DFT results

Cd2ZnSeTe2 (I-4m2, #119), +1.2% shear strain between [001] and [100] by mTASK -> calculated band gap 2.03 eV
InAlBi2 (R3m, #160), on the lattice of InAlSb2 by TPSS -> calculated band gap 0.00 eV
tetragonal rutile SnO2, +3.6% biaxial strain in the (110) plane, other dimensions held by hybrid DFT (HSE06) -> calculated band gap 1.91 eV [lab value: unstrained SnO2 (P42/mnm): band gap 3.6 eV (bulk)]
AsAt3 (R-3, #148) by rVV10 -> calculated band gap 1.30 eV
Hf3NbCN3 (Pmm2) by HISS -> calculated band gap 0.00 eV
In2GaP3 (I-4m2), -2.25% biaxial strain in the (001) plane by DD-r2SCANH -> calculated band gap 1.72 eV
SrHgAsH (P3m1) by QSGW -> calculated band gap 1.13 eV
RbNaHgF6 (P312) by hybrid DFT (HSE06) -> calculated band gap 0.00 eV
WNbRuNi (P-1, #2) by DFT-PBEsol -> calculated band gap 0.00 eV
Ca2Au2PSb (P3m1), at 4 GPa by HSEsol+SOC -> calculated band gap 0.00 eV
Sr4GeTeI2 (P2/m, #10), +1.5% uniaxial strain along [100] by HISS -> calculated band gap 0.77 eV
HfAuCu4 (F-43m, #216), +1% biaxial strain in the (001) plane by r2SCAN+SOC -> calculated band gap 0.00 eV
SnZrS2Te2 (Cm, #8) by HSE06+D3(BJ) -> calculated band gap 0.00 eV
B2In2PAs3 (Cm) by hybrid DFT (HSE06) (remark: doubtful) -> calculated band gap 0.22 eV
Mg2Si (P4/nmm, #129) by hybrid DFT (HSE06) -> calculated band gap 0.00 eV [lab value: Mg2Si (cubic, Fm-3m): band gap 0.77 eV]
Zr4CN3 (R-3m), +1.5% shear strain between [0001] and [1-100] by hybrid DFT (HSE06) -> calculated band gap 0.00 eV
ZrRhBi (F-43m) by GW (G₀W₀@PBEsol) -> calculated band gap 1.35 eV
Pb2Sn2CdTe5 (P3m1) by r2SCANh -> calculated band gap 1.29 eV
MgZn4SeTe4 (Imm2), +1.2% uniaxial strain along [001] by hybrid DFT (HSE06) -> calculated band gap 2.21 eV
NbRu3 (I4/mmm, #139), on the lattice of NbAl3 by hybrid DFT (HSE06) -> calculated band gap 0.00 eV [lab value: unstrained NbRu3 (phase not stated): band gap 0 eV (a metal, no gap)]
TaIrZn (Imm2, #44) by hybrid DFT (HSE06) -> calculated band gap 0.00 eV
Ga2AlN3 (I-4m2) by LC-ωPBE -> calculated band gap 9.30 eV [lab value: Ga2AlN3 (alloy, P63mc): band gap 4.09 eV (film, photoluminescence peak)]
HfZrSe2Te2 (Cm, #8), -1.5% biaxial strain in the (100) plane by r2SCAN+D3(BJ) -> calculated band gap 0.00 eV
VMoP2 (Pmm2), 1 + 1 superlattice by DFT (r2SCAN) -> calculated band gap 0.00 eV
Ni8Li3Cu (P-3m1) by PBEsol+DMFT -> calculated band gap 0.00 eV
Hf2GaGe3 (R-3m, #166) by v2-sregTM -> calculated band gap 0.00 eV
Ba2YAg5S6 (C2/m, #12), +0.5% biaxial strain in the (010) plane by hybrid DFT (HSE06) -> calculated band gap 2.08 eV
K2CdSnS4 (I-4, #82), at 2 GPa by hybrid DFT (HSE06) -> calculated band gap 2.80 eV [lab value: K2CdSnS4 (monoclinic) at ambient pressure: band gap 2.2 eV]
BaTa2O6 (P-31m, #162), -3% biaxial strain in the (11-20) plane by mBJ -> calculated band gap 5.64 eV [lab value: unstrained BaTa2O6 (orthorhombic): band gap 4.1 eV]
SiO2 (P6_322, #182) by DD-PBE0 -> calculated band gap 10.44 eV [lab value: SiO2 (quartz, P3121): band gap 9.0 eV (approximate)]
HfPt2Se5Te (P3m1, #156), -2.4% biaxial strain in the (0001) plane, other dimensions held by HISS -> calculated band gap 0.34 eV
Mg4Rh3Ir (R-3m, #166) by PBEsol+DMFT -> calculated band gap 0.00 eV